Simulation summary

compound & space group & theory & remark & formation energy from the elements [eV/atom] & measured \\
\hline
K2InBiI6 & Fm-3m, #225 & PBEsol & - & -1.0 & - \\
YBa2Cu3O7 & Pmmm, #47 & SevenNet-0 (machine-learned potential) & - & -1.9 & formation enthalpy = -2660 kJ/mol (solution calorimetry) \\
In4Ga2P5As & Pm, #6 & PET-OMAD-S (machine-learned potential) & - & -0.2 & - \\
ordered PdGe0.5Si0.5 & P21, #4 & rev-vdW-DF2 & doubtful: it includes the strain energy of another functional's geometry & -0.4 & - \\
Tl3InGa2C3 & P-62m & PBE & doubtful: it includes the strain energy of another functional's geometry & 0.8 & - \\
BaCrSTe & Pmm2, #25 & r²SCAN & doubtful: it includes the strain energy of another functional's geometry & -1.3 & - \\
ordered PbHf0.5Zr0.5O3 & P4/mmm, #123 & revPBE & - & -2.4 & - \\
GeO2 & I-4m2, #119 & LDA & - & -1.7 & GeO2 (hexagonal, P3121): formation enthalpy = -551 kJ/mol, or -1.904 eV/atom (298 K) \\
ordered Hg0.2Cd0.8S & R3m, #160 & r²SCAN+rVV10 & doubtful: it includes the strain energy of another functional's geometry & -0.7 & - \\
ordered PbS0.5Se0.5 & Pmm2, #25 & PBEsol & - & -0.5 & - \\
WSe3 & Pm-3m, #221 & revTPSS & doubtful: it includes the strain energy of another functional's geometry & 0.3 & - \\
Li2Br3 & R-3c, #167 & SevenNet-l3i5 (machine-learned potential) & doubtful: it relaxed to a cell whose proportions differ from the given one's by over 8% & -1.2 & - \\
VCuCl2F & P2/m, #10 & PBEsol & not the ground state & -1.0 & - \\
Na2MgVF7 & Imma, #74 & PBE+U & - & -3.4 & - \\
NdMn2P2 & C2, #5 & PBE & - & -0.8 & - \\
InSbSeTe2 & R3m, #160 & PET-OMat-S+D3(BJ) (machine-learned potential) & - & -0.3 & - \\
pyrochlore Mn2Sb2O7 & - & PBE+U & - & -1.9 & - \\
ordered InGa0.5Al0.5S3 & P-6m2, #187 & LDA & doubtful: it includes the strain energy of another functional's geometry & -0.7 & - \\
TiAlO3 & R3c, #161 & LDA & - & -3.3 & - \\
InB2N3 & P-6m2, #187 & rev-vdW-DF2 & - & 1.0 & - \\
W3Ti & R-3m, #166 & MACE-MPA-0 (machine-learned potential) & - & -0.1 & - \\
Na3Ag2F5 & I4/mmm, #139 & PBE & - & -2.0 & - \\
B32 LiCd & - & LDA & - & -0.3 & - \\
TaNbCN & P4/mmm, #123 & LDA & - & -1.0 & - \\
HfO2 & C2/m, #12 & PBE & - & -3.5 & HfO2 (phase not stated): formation enthalpy = -1094 kJ/mol \\
ordered LiTa0.5Nb0.5O3 & Fm-3m, #225 & PBEsol & - & -2.6 & - \\
K3Bi2 & C2/c & PBEsol & - & -0.3 & - \\
Co2PtNi & P4/mmm, #123 & PBEsol & - & -0.1 & - \\
Ag3CuBr4 & R-3m, #166 & PBE & - & -0.3 & - \\
La2ScRuO6 & P4/mmm, #123 & PBEsol & - & -2.8 & - \\
MoVTe4 & P-6m2, #187 & rev-vdW-DF2 & - & -0.3 & - \\
Ge13Sn3 & Cm & PBE & - & 0.0 & - \\